HSE06 predicts that Ga$_{4}$O$_{8}$Si(110) surface in C2/m, No. 12 (8.5 Å thick film) has a computed direct band gap of 3.962 eV. LDA predicts that ClF$_{2}$K(11$\bar{2}$0) surface in R$\bar{3}$m, No. 166 (13.0 Å thick film) has a computed direct band gap of 3.116 eV. r2SCAN gives GeSi$_{2}$Sn(100) surface in Fmm2, No. 42 (hydrogen-terminated film, 12.1 Å thick) a computed direct band gap of 1.175 eV. HSEsol predicts that CuK$_{2}$S$_{4}$V in Fddd, No. 70 has a computed direct band gap of 2.481 eV. HSE06 gives Br$_{4}$Cs$_{2}$I$_{2}$Sn(100) surface in I4/mmm, No. 139 (4.0 Å thick film) a computed direct band gap of 2.622 eV. In experiments on Br4Cs2I2Sn (alloy, Fm-3m), the optical gap is 1.63 eV (film, UV-vis-NIR absorption edge). HSEsol predicts that the (100) facet of stishovite (silica) (8.4 Å thick film) has a computed direct band gap of 6.760 eV. As measured, bulk SiO2 (P42/mnm) has an optical gap of 8.75 eV (single crystal, 290 K, optical absorption threshold). HLE17 predicts that BaSb$_{2}$Th in R$\bar{3}$m, No. 166 has a computed direct band gap of 1.046 eV. r2SCAN predicts that BiO$_{8}$SbY$_{2}$(010) surface in Cmmm, No. 65 (10.8 Å thick film) has a computed direct band gap of 0.690 eV.